We ran PBE on HfZrCN in P4/mmm and found that its lattice constant a is 3.271 Å, its lattice constant c is 4.620 Å, its density is 9.932 g/cm³, its mean distance to the nearest neighbour is 2.310 Å and its shortest distance between two atoms is 2.310 Å.
We ran MACE-MPA-0 (machine-learned potential) on a neutral vacant Zn site (VZn) in ZnO (36-atom simulation cell, O-rich chemical potentials) and found that its formation energy is 1.11 eV.
We ran PET-MAD-S 1.6 (machine-learned potential) on an ultrathin sheet of InGaS2 and found that its formation energy is -0.73 eV/atom.
When Hf5CPN3 in Cm is calculated with PET-OMat-S (machine-learned potential), the transverse speed of sound in a polycrystal is 3.158 km/s and the elastic Debye temperature is 443.1 K.
We ran HSE06@PBE on an ultrathin sheet of γ-GaSe in R3m (N = 3 layers) and found that its electron affinity is 3.59 eV. Experimentally, GaSe (phase not stated) has an electron affinity of 3.35 eV.
When a Te atom occupying a Cl lattice site (TeCl) in a sheet of PbCl2 (12.5% Te-doped) is calculated with PBE (remark: doubtful), the work function is 6.34 eV.
When the (11-20) surface of InY2AlN4 in P3m1 (5.4 Å film) is calculated with HSE06@PBE, the ionization energy is 4.59 eV.
We ran PBEsol on the (001) surface of HfTiSi4 in P2/c (6.0 Å film) and found that its work function is 4.67 eV.
We ran PBE+rVV10L on a (11-20)-oriented surface of AuAg in R-3m (8.8 Å thick) (remark: doubtful) and found that its density of states within about 0.2 eV of the Fermi level is 0.251 states/eV per atom.
We ran r2SCAN on a thin (11-20)-oriented layer of GaAlN2 (about 8 Å thick, with indium in place of the outermost gallium) and found that its calculated smallest direct gap is 1.671 eV.
We ran PBE on a (11-20)-oriented surface of SiGe in R-3m (d_slab = 5.9 Å, hydrogen termination) and found that its electron affinity is 3.13 eV.
We ran r2SCAN on neutral Cu at an interstitial site (Cu_i) in SnSi4C5 in P3m1 (30-atom simulation cell, with respect to the elemental phases) (remark: doubtful: it includes the strain energy of another functional's geometry) and found that its formation energy is 4.94 eV.
When a Si atom occupying a P lattice site (SiP) in BP in R3m (1 out of 25) is calculated with r2SCAN+rVV10, the lattice constant a is 3.209 Å, the lattice constant c is 11.14 Å, the mean distance from the doped site to its 3 nearest neighbours is 1.920 Å and the change in volume per atom is -0.647 %.
We ran HSE06@PBE on WSeS in P-6m2 and found that its calculated widest gap near the Fermi level is 1.023 eV and its calculated gap between filled and empty levels is 1.023 eV. Experiment gives WSeS (P3m1) an optical gap of 1.9 eV (film, 1 layer, 0 K, photoluminescence).
When an ultrathin sheet of tetradymite-type Sb2SeTe2 (N = 2 layers) is calculated with HSE06, the calculated smallest direct gap is 0.654 eV. In the lab, bulk Sb2SeTe2 (R-3m) shows a band gap of 0.34 eV (296 K, optical transmission).
We ran PBEsol on a neutral vacant Sc site (VSc) in L12 ScIn3 (supercell of 32 atoms) and found that its density of states within about 0.4 eV of the Fermi level is 0.468 states/eV per atom.